Benchmark for Ba2Ni2ClF7 (P21/m)

Volume. Measurements give 15.37 Å³/atom (diffraction). Calculations give 15.51 Å³/atom with r²SCAN+U.